B3Al3N4P2 [Cm, monoclinic] by PET-OMat-S (machine-learned potential) -> mean atomic volume 10.9 A^3/atom
hexagonal NiSb, -0.75% biaxial strain in the (0001) plane by DFT-PBE -> mean atomic volume 17.5 A^3/atom [experimental value: unstrained NiSb (P63/mmc): volume 17.28 Å³/atom (diffraction)]
MgZn6O7 [C2/m, monoclinic] by DFT-PBEsol -> formation enthalpy -1.59 eV per atom
TiSiO4 [F-43m, cubic] by DFT-PBEsol (remark: without LO-TO splitting) -> top zone-centre optical mode 1071 cm-1
Ni [Fm-3m, cubic] by DFT-PBEsol (remark: doubtful) -> mass density 9.388 g/cm3 [experimental value: density 8.9 g/cm³ (cubic, 293 K)]
AgNbO3 [R3c, rhombohedral] by DFT-r2SCAN -> energy per atom referenced to the Pm-3m structure -28.94 meV/atom
TaNbC2 [P-6m2, hexagonal] by PET-OMat-S (machine-learned potential) -> elastic stiffness constant C44 59.96 GPa
HgSO4 [Pmn2_1, orthorhombic] by PW91 -> computed Eg^dir 1.989 eV
tetragonal ZrO2 by DFT-PBEsol -> K0 191 GPa [experimental value: ZrO2 (ZrO2 type, 7-coordinated, P21/c): bulk modulus 210 GPa]
trigonal BaSi2, at 4 GPa by DFT-PBEsol -> electronic density of states near the Fermi level (within about 0.2 eV) 0.379 states/eV per atom, ⟨vF⟩ 5.906 10⁵ m/s
Pb2AlTaO6 [P4/mmm, tetragonal], +0.5% biaxial strain in the (001) plane by DFT-PBEsol -> hole effective mass (harmonic mean over directions) 0.477 m₀
MnPTe3, 2D slab, +1.5% biaxial strain in its plane by DFT (LDA) -> computed E_gap 0.00 eV
Ti2SiGe3 [C2, monoclinic], +1% uniaxial strain along [001] by DFT-r2SCAN -> maximum first-shell bond length around germanium 2.876 Å, strain averaged over the two transverse directions -0.231 %
LaTaO4 [Cmc21] by DFT-PBEsol -> mean atomic volume 13.5 A^3/atom [experimental value: volume 13.70 Å³/atom (diffraction)]
WCu [P4/mmm] by DFT (LDA) -> electronic density of states near the Fermi level (within about 0.2 eV) 0.733 states/eV per atom, ⟨vF⟩ 5.232 10⁵ m/s
Sb2S3 [C2/m, monoclinic] by PET-OMat-S+D3(BJ) (machine-learned potential) -> mean atomic volume 24.1 A^3/atom [experimental value: Sb2S3 (Pnma): volume 24.33 Å³/atom (225 K, diffraction)]
Pb2HfZrO6 [P4mm] by DFT-PBEsol -> hole effective mass (harmonic mean over directions) 0.575 m₀
TiSSe [P3m1, trigonal] by PBE+D3(BJ) -> electronic density of states near the Fermi level (within about 0.2 eV) 0.253 states/eV per atom, ⟨vF⟩ 3.642 10⁵ m/s, Hill-averaged shear modulus GH 31.62 GPa, E_Hill 76.33 GPa, elastic stiffness constant C11 126.6 GPa, elastic stiffness constant C12 27.12 GPa
Ti6CN5 [C2/m], +0.75% biaxial strain in the (100) plane by LAK -> computed E_gap 0.00 eV
MoPt2-type VNi2, -2% uniaxial strain along [100] by SCAN -> electronic density of states near the Fermi level (within about 0.2 eV) 0.771 states/eV per atom, ⟨vF⟩ 3.866 10⁵ m/s
HfZrO4 [P-4m2, tetragonal], -0.75% biaxial strain in the (001) plane by GW (G0W0@PBE) -> computed E_gap 5.93 eV
ScRe6Ge6 [P6/mmm, hexagonal], on the lattice of ScMn6Ge6 by DFT-PBEsol -> electronic density of states near the Fermi level (within about 0.4 eV) 0.650 states/eV per atom
TaMoB4 [Pmmm] by DFT-r2SCAN (remark: doubtful: it includes the strain energy of another functional's geometry) -> formation enthalpy -0.47 eV per atom
W2GeSiO8 [I-4] by SevenNet-l3i5 (machine-learned potential) (remark: without LO-TO splitting) -> top zone-centre optical mode 773 cm-1
OsAgS3 [R3c], -1% biaxial strain in the (0001) plane by revPBE -> electronic density of states near the Fermi level (within about 0.2 eV) 0.673 states/eV per atom
Zn2GeSiN4 [P2_1, monoclinic] by DFT-PBE -> unit-cell edge length a 5.398 Å, b-axis lattice constant 5.152 Å, unit cell dimension c 6.406 Å, mass density 5.359 g/cm3, nearest-neighbor distance averaged over all atoms 1.856 Å, β angle of the conventional unit cell 90.27 degrees
Ga3Al4P4As3 [R3m, rhombohedral] by MACE-MPA-0 (machine-learned potential) -> K0 85 GPa
MgO [F-43m] by DFT-HSE06 -> computed Eg^dir 5.431 eV [experimental value: MgO (rock-salt, Fm-3m): band gap 7.8 eV (approximate)]
TaW3Si8 [Immm, orthorhombic] by DFT-r2SCAN (remark: doubtful: the average over energy may be far from the value at the Fermi level itself, and can even change the other way) -> electronic density of states near the Fermi level (within about 0.4 eV) 0.220 states/eV per atom
SrZn2N2 [P2/m, monoclinic], +1.6% uniaxial strain along [100], other dimensions held by LAK -> computed E_gap 0.00 eV [experimental value: unstrained SrZn2N2 (P-3m1): band gap 1.6 eV (powder)]
BaSrZr2O6 [Pm] by DFT-PBE -> formation enthalpy -3.26 eV per atom
Ga5P2Bi3 [Imm2, orthorhombic] by WC -> electronic density of states near the Fermi level (within about 0.2 eV) 0.078 states/eV per atom